Calculated properties

At the MS2 level, HfK2H6 [P-62m] shows a volume of 12.4 Å³ per atom. According to r²SCAN, ZnCd2Se3 [I-4m2] (at 1.5 gigapascals) has a volume of 26.1 Å³ per atom. At the MACE-MPA-0 (machine-learned potential) level, MgFe2O3 [Immm] shows a volume of 10.6 Å³ per atom. According to GGA-PBEsol, LiAgK2TeSe [I212121] has a volume of 27.0 Å³ per atom. At the GGA-PBEsol level, Mg4RbPAs2 [P4/mmm] shows a volume of 24.9 Å³ per atom. According to SCAN, AlAgSiO4 [I-4] has a volume of 13.4 Å³ per atom. At the mBEEF level, AlLa7 [Fm-3m] shows a volume of 32.2 Å³ per atom. At the SevenNet-l3i5 (machine-learned potential) level, Pd2LuGe2 [I4/mmm] shows a volume of 18.3 Å³ per atom. According to GGA-PBEsol, InPd9Sb2 [P-3m1] has a volume of 15.7 Å³ per atom. According to GGA-PBEsol, ZnBaO2 [R-3m] (at 2 gigapascals) has a volume of 20.9 Å³ per atom. In the lab, ZnBaO2 (P3121) at ambient pressure shows a volume of 17.00 Å³/atom (diffraction). According to MACE-MPA-0 (machine-learned potential), HfPtGa [P63/mmc] has a volume of 17.1 Å³ per atom. According to PET-MAD-S 1.6 (machine-learned potential), AlNaRbCsH6 [F-43m] ((001) in-plane biaxial strain of +1%) has a volume of 15.3 Å³ per atom. At the HSE level, BeCu2BrCl3 [Cm] (-0.8% biaxial strain in the (010) plane) shows a volume of 21.9 Å³ per atom. At the WC level, LuBaO6Br [P312] shows a volume of 15.7 Å³ per atom. According to r²SCAN, Pt2Cu5Ni [I4/mmm] has a volume of 12.4 Å³ per atom. According to PET-OMAD-S (machine-learned potential), LaSc [P-3m1] has a volume of 28.6 Å³ per atom.